Computed values

## HfTi₂Ir₂PdZnIn₂ (Amm2, No. 38)
MS2 results
theoretical E_gap: 0.0 eV

## Ba₆Sr₂Pd (Fm3̄m, No. 225), neutral point defect Nᵢ, 36-atom cell
HISS results
remark: doubtful
total spin magnetic moment of the cell: 3 μ_B

## Cd26FeS27 (Fm-3m)
optPBE-vdW results
remark: doubtful: the moment doesn't fit the electron count, so bands are partly filled on this k-mesh
highest spin moment of any atom: 3.577 μ_B

## Ta₅MoIr₆ (Pm, No. 6)
MACE-MPA-0 (machine-learned potential) results
arithmetic mean of the Voigt and Reuss shear moduli: 98.41 GPa
VRH Young's modulus: 264.0 GPa
highest Gamma-point phonon wavenumber of the calculated cell: 174.7 1/cm
alloy formation enthalpy from the Pmma parent compounds MoIr and TaIr: 3.457 meV atom⁻¹
Poisson's ratio νH in the Hill approximation: 0.342
longitudinal sound velocity vl (polycrystalline): 4.676 km s⁻¹

## ordered CdSe₀.₅Te₀.₅ (I4̄2d, No. 122), point defect Bi_Te, 1 in 8
hybrid DFT (HSE06) results
theoretical HOMO-LUMO gap: 0.000 eV
highest spin moment of any atom: 0.314 μ_B

## Pd₅InSe (P4/mmm, No. 123), point defect Te_Se, 1 in 4
hybrid DFT (HSE06) results
density of states N(E) averaged over approximately EF ± 0.4 eV: 0.312 states/eV per atom

## LaB3O6 (C2/c), Al substituting for B (3-fold site), 1 in 12
DFT (PBEsol) results
remark: doubtful: the cell isn't fully relaxed
ΔE_sub: -0.6 eV

## KZnP (P63/mmc), (11-20) surface, 6.1 Å film
hybrid DFT (HSE06) results
average distance from each atom to its closest neighbor: 2.568 Å
distance between the top and bottom atomic planes of the slab: 4.685 Å
shortest interatomic distance: 2.205 Å

## Ta2Mo3 (P4/mmm)
EAM (force field) results
arithmetic mean of the Voigt and Reuss shear moduli: 94.27 GPa
VRH Young's modulus: 248.4 GPa
elastic stiffness coefficient c11: 337.5 GPa
elastic stiffness coefficient c12: 170.3 GPa
elastic stiffness coefficient c13: 171.1 GPa
elastic stiffness coefficient c33: 340.6 GPa

## IrCo₄ (I4/m, No. 87), (110) facet, 7.9 Å film
PBEsol+SOC results
net magnetization: 1.5 μB/atom

## Sc₂PdCu₂, film, in (110) orientation,, about 12 Å thick (on the ordered crystal's own axes)
hybrid DFT (HSE06) results
work function Φ: 3.8 eV

## Pt₅Ni (P6̄2m, No. 189), (101̄0) facet, 12.2 Å film
hybrid DFT (HSE06) results
remark: doubtful: the cells may be in different spin or electronic states, so their differences needn't come from the stated change
work function Φ: 5.1 eV

## YbCeSe₃ (Cmcm, No. 63)
PET-OMat-S (machine-learned potential) results
cell volume per atom: 27 Å^3/atom
experiment: volume = 25.98 Å³/atom (diffraction)

## Hf2ZrTiN2 (Amm2), (010) surface, 3.7 Å film
MS-PBEl results
work function Φ: 3.6 eV

## Ti₆VMoC₄ (R3m, No. 160)
DFT (r2SCAN) results
density of states N(E) averaged over approximately EF ± 0.4 eV: 0.708 states/eV per atom

## Cu2ZnSnSe4 (I-42m), Al substituting for Cu, 1 in 8
DFT (PBEsol) results
ΔE_sub: -0.3 eV

## Pd₂Al (I4/mmm, No. 139)
HISS results
density of states N(E) averaged over approximately EF ± 0.2 eV: 0.247 states/eV per atom
Fermi-surface average of vF: 9.788 10⁵ m/s

## AISe (R3̄m, No. 166), point defect Hg_In, 1 in 7
DFT (PBEsol) results
density of states N(E) averaged over approximately EF ± 0.4 eV: 0.385 states/eV per atom

## ordered ZnS₀.₂Se₀.₆Te₀.₂ (Cm, No. 8), neutral point defect Teᵢ, 30-atom cell, from the pure elements
PET-MAD-S 1.6+D3(BJ) (machine-learned potential) results
formation energy: 2.9 eV

## TiWN (I41md), (110) surface, 8.9 Å film
r2SCAN+SOC results
surface energy per unit area: 3.1 J/m^2

## CaSn2 (R-3m), (11-20) surface, 4.4 Å film
SevenNet-0 (machine-learned potential) results
surface energy per unit area: 0.5 J/m^2

## Ru₂CoNiAl₄ (P4/mmm, No. 123), point defect Pd_Ru (site 1 of 2), 1 in 8
MS-PBEl results
remark: doubtful: it includes the strain energy of another functional's geometry
ΔE_sub: -0.3 eV

## CaCoPdGe₂ (I4̄m2, No. 119), neutral point defect Va_Co, 25-atom cell
DFT (PBEsol) results
density of states N(E) averaged over approximately EF ± 0.4 eV: 0.611 states/eV per atom
DOS spin polarization near EF: 0.83 %
total spin magnetic moment of the cell: 0.652 μ_B
highest spin moment of any atom: 0.165 μ_B

## ordered Ga₀.₆Al₀.₄P₀.₈Sb₀.₂ (Imm2, No. 44), (010) facet, 5.9 Å film
DFT (PBEsol) results
work function Φ: 4.9 eV